Computed values

| Formula | Symmetry | System | Method | Remark | Result | experiment |
|---|---|---|---|---|---|---|
| TbP | I4/mmm | - | r2SCAN meta-GGA | - | largest atomic spin magnetic moment 5.828 Bohr magnetons | TbP (Fm-3m): ordered moment 6.68 μB (single crystal, for Tb, 1.5 K, single-crystal neutron diffraction in zero field) |
| Mn2PCl | R-3m | at 4.5 GPa | DFT (PBE) | - | largest atomic spin magnetic moment 3.523 Bohr magnetons | - |
| Fe3AlB6O15 | R3 | - | r2SCAN meta-GGA | - | largest atomic spin magnetic moment 4.180 Bohr magnetons | - |
| Ba2NiB6O12 | R-3 | - | rev-vdW-DF2 | - | largest atomic spin magnetic moment 1.618 Bohr magnetons | - |
| MnBi2Se4 | - | sheet | LDA+U | - | largest atomic spin magnetic moment 4.478 Bohr magnetons | - |
| Rb6KMnAs4 | Pmn21 | - | DFT (PBE) | - | largest atomic spin magnetic moment 2.570 Bohr magnetons | - |
| Mn4Se3Te | Pmm2 | -2.4% uniaxial deformation along [100] | r²SCANh | - | largest atomic spin magnetic moment 4.378 Bohr magnetons | - |
| SbFeO2F2 | C2/c | under biaxial strain of +2% in the (100) plane | r2SCAN meta-GGA | - | largest atomic spin magnetic moment 4.163 Bohr magnetons; strain energy Es 3.742 meV/atom; ⟨σ∥⟩ (tension positive) 2.672 GPa | - |
| VSTe | - | 2D form | DFT (PBE) | - | largest atomic spin magnetic moment 1.139 Bohr magnetons | - |
| Li2MnF4 | Cmmm | (001) in-plane biaxial strain of +2%, no out-of-plane cell relaxation | PBE+U | - | largest atomic spin magnetic moment 4.688 Bohr magnetons | - |
| Sr2OsGaO6 | Fm-3m | - | HSEsol | not the ground state | largest atomic spin magnetic moment 1.404 Bohr magnetons | - |
| FeHf2NbO8 | Cmm2 | - | DFT (PBEsol) | - | largest atomic spin magnetic moment 3.983 Bohr magnetons | - |
| K14Fe2O9 | P1 | - | r2SCAN meta-GGA | - | largest atomic spin magnetic moment 3.920 Bohr magnetons | - |
| MnNiF4 | Cmmm | under biaxial strain of +1.5% in the (100) plane | DFT (PBEsol) | - | largest atomic spin magnetic moment 4.426 Bohr magnetons; strain energy Es 3.521 meV/atom; ⟨σ∥⟩ (tension positive) 3.675 GPa | - |
| MgCd2CuO4 | Amm2 | - | DFT-LDA | - | largest atomic spin magnetic moment 0.000 Bohr magnetons | - |
| BaNi2Cr2O8 | P1 | - | PBE+U | - | largest atomic spin magnetic moment 1.780 Bohr magnetons | - |
| Nb2Co3Ge | P63/mmc | - | DFT (PBE) | - | largest atomic spin magnetic moment 0.000 Bohr magnetons | - |
| Pb2TiRuO6 | P4/mmm | - | HSE06 hybrid DFT | doubtful: a missing or small moment may come from starting with too little spin, or none | largest atomic spin magnetic moment 0.001 Bohr magnetons | - |
| MnPSe3 | R-3 | - | rev-vdW-DF2 | - | largest atomic spin magnetic moment 4.119 Bohr magnetons | ordered moment 4.67 μB (for Mn, give or take 0.15, at 15 K, by neutron total scattering, on a powder) |
| cubic CuCr2O4 | - | - | DFT-LDA | - | largest atomic spin magnetic moment 2.137 Bohr magnetons | CuCr2O4 (Fddd): ordered moment 2.61 μB (for Cr, 2 K, neutron powder diffraction) |
| Ag2Mn2O3 | P43212 | - | PBE+U | - | largest atomic spin magnetic moment 4.540 Bohr magnetons | - |
| BaSr3V2O9 | P63/mmc | - | r2SCAN meta-GGA | - | largest atomic spin magnetic moment 0.000 Bohr magnetons | - |
| Ca4Mn2Fe7O17 | P1 | - | r2SCAN meta-GGA | - | largest atomic spin magnetic moment 4.120 Bohr magnetons | - |
| NaCrNbO5 | C2/c | - | r2SCAN meta-GGA | - | largest atomic spin magnetic moment 1.820 Bohr magnetons | - |
| CrI3 | - | 2D form | DFT (PBE) | - | largest atomic spin magnetic moment 2.996 Bohr magnetons | - |
| LiFeGeO4 | P6222 | - | PBE+U | - | largest atomic spin magnetic moment 4.260 Bohr magnetons | - |
| V7Ru6C8 | P6/m | - | DFT (PBE) | - | largest atomic spin magnetic moment 0.000 Bohr magnetons | - |
| LaFeGa3 | P63/mmc | - | DFT (PBE) | - | largest atomic spin magnetic moment 1.980 Bohr magnetons | - |
| CuNi2P2O8 | P21/c | - | r2SCAN meta-GGA | - | largest atomic spin magnetic moment 1.700 Bohr magnetons | - |
| SrCo2Re2O7 | R32 | - | r2SCAN meta-GGA | - | largest atomic spin magnetic moment 2.460 Bohr magnetons | - |
| La2CoSnO6 | P4/mmm | - | vdW-DF-C09 | doubtful | largest atomic spin magnetic moment 0.539 Bohr magnetons | - |
| CoNbF6 | P42/mcm | - | PBE+U | - | largest atomic spin magnetic moment 2.750 Bohr magnetons | - |